Computed values

1. SrIrZn2 (No. 194): GGA-PBEsol K_0 70 GPa
2. BaMoO4 (P21/m): GGA-PBEsol K_0 39 GPa; vs expt.: BaMoO4 (scheelite, I41/a): bulk modulus 56 GPa (high-pressure synchrotron powder X-ray diffraction)